Calculated properties

crystal & space group & case & theory & remark & result & observed \\
\hline
ordered Sn0.25Ge0.75Te & No. 221 & - & HSE06 hybrid DFT & doubtful: it includes the strain energy of another functional's geometry & energy of mixing from SnTe and GeTe in the Fm-3m structure 31.97 meV/atom & - \\
Bi3Hf4Ir4Sb & No. 215 & - & MACE-MPA-0 (machine-learned potential) & - & volume 22 Å³/atom & - \\
CNTi3W & No. 44 & - & r2SCAN meta-GGA & - & density 7.657 g/cm³; mean distance to the nearest neighbour 2.043 Å; lattice constant a 4.132 Å; lattice constant b 4.266 Å; lattice constant c 8.696 Å; mean distance from the W site to its 3 nearest neighbours 2.061 Å & - \\
CLiLu & No. 216 & - & DFT-LDA & - & hole mass (harmonic mean over directions) 0.782 m_e & - \\
CaMg5Ge2O2 & Imm2 & - & MACE-MPA-0 (machine-learned potential) & - & highest zone-centre vibration of the computed cell 386.5 cm⁻¹ & - \\
Sr4Zn & No. 139 & - & r2SCAN meta-GGA & - & density of states within about 0.2 eV of the Fermi level 0.968 states/eV per atom; shear modulus (Hill average) 10.11 GPa; Young's modulus (Hill average) 25.04 GPa; elastic constant C11 35.27 GPa; elastic constant C12 2.06 GPa; elastic constant C13 10.01 GPa & - \\
CoIrW2 & No. 123 & - & r2SCAN meta-GGA & - & resistivity times mean free path, ρλ (in the basal plane) 7.370 10⁻¹⁶ Ω m²; resistivity times mean free path, ρλ (along c) 12.59 10⁻¹⁶ Ω m² & - \\
AgGa2S3I & Cm & - & DFT (PBEsol) & doubtful & mean electronic relative permittivity 6.620; long-wavelength refractive index (mean over directions) 2.573 & - \\
ordered Ba0.5Sr0.5TiO3 & No. 225 & - & DD-RSH-CAM & - & calculated band gap 4.3 eV & Ba0.5Sr0.5TiO3 (alloy, Pm-3m): optical gap = 3.05 eV (film, spin-coated at 5500 rpm on Si(100), annealed 850 C, reflectance Tauc plot) \\
InPS4 & No. 23 & - & r²SCAN0 & - & calculated band gap 4.1 eV & InPS4 (I-4): band gap = 3.44 eV \\
RuRh3Al4 & P4/mmm & - & r2SCAN meta-GGA & - & formation energy -1.1 eV/atom & - \\
ordered TaReS3.5Se0.5 & No. 156 & - & r²SCAN+D3(BJ) & - & volume 19 Å³/atom & - \\
AgAlInMg & No. 8 & - & r2SCAN meta-GGA & - & volume 21 Å³/atom & - \\
AsCa2NZn & No. 11 & - & HSE06 hybrid DFT & - & calculated smallest direct gap 1.743 eV & - \\
Ti2Sn & I4/mmm & +3.6% shear strain between [001] and [100] & DFT (PBEsol) & - & density of states within about 0.2 eV of the Fermi level 1.063 states/eV per atom; mean Fermi velocity 1.898 10⁵ m/s; energy relative to the unstrained cell 6.931 meV/atom; shear stress 3.465 GPa & - \\
ordered Cd0.5Hg0.25Zn0.25S & No. 160 & +3% uniaxial deformation along [1-100] & HSE06 hybrid DFT & - & calculated band gap 1.5 eV & - \\
H2PtRb & No. 63 & - & DFT (PBEsol) & - & volume 20 Å³/atom & - \\
Au7Cu2 & No. 162 & - & r2SCAN meta-GGA & - & density 16.94 g/cm³; mean distance to the nearest neighbour 2.739 Å; lattice constant a 5.005 Å; lattice constant c 6.805 Å; mean distance from Cu to its 12 nearest neighbours 2.812 Å & - \\
CdZn3Se2Te2 & Pm & -3.6% biaxial strain in the (010) plane & PET-MAD-S 1.6 (machine-learned potential) & - & volume 26 Å³/atom & - \\
SbSr2 & No. 139 & - & GAM & - & volume 40 Å³/atom & volume = 36.29 Å³/atom (diffraction) \\
AgF8Y2 & No. 12 & - & r²SCAN+rVV10 & - & density of states within about 0.4 eV of the Fermi level 0.229 states/eV per atom & - \\
LiNbO3-type zinc metagermanate & No. 161 & - & MACE-MPA-0 (machine-learned potential) & - & formation energy -1.6 eV/atom & - \\
Ti2CoGe & F-43m & - & r2SCAN meta-GGA & - & formation energy -0.3 eV/atom & - \\
ordered Mg0.25Cd0.75S0.75Se0.25 & No. 156 & at 1 GPa & r2SCAN meta-GGA & - & lattice constant a 4.147 Å; lattice constant c 13.51 Å; density 4.431 g/cm³; mean distance to the nearest neighbour 2.524 Å & - \\
MgSSeSr & No. 160 & - & LC-ωPBE & - & volume 23 Å³/atom & - \\
AlCsSi & No. 194 & - & DFT-LDA & - & bulk modulus 35 GPa & - \\
ordered HfSi0.5Ge0.5 & No. 31 & - & AM05 & - & formation energy -0.8 eV/atom & - \\
Nb2GaSb3 & P-4m2 & - & HSE06 hybrid DFT & - & bulk modulus 130 GPa & - \\
C2CsCu & No. 131 & +0.75% uniaxial deformation along [110] & MS-B86bl & - & energy relative to the unstrained cell 0.034 meV/atom; uniaxial stress, positive in tension 0.051 GPa & - \\
Bi2Ge3SeTe5 & No. 160 & - & r²SCAN+rVV10 & - & volume 30 Å³/atom & - \\
Lu & P63/mmc & - & DFT (PBEsol) & - & phonon-limited resistivity at 300 K 38 μΩ cm & resistivity = 58.2 μΩ cm (polycrystal, 295 K, handbook value) \\
CdClIO2PbSr & No. 8 & - & r²SCAN+rVV10 & - & hole mass (harmonic mean over directions) 1.075 m_e & - \\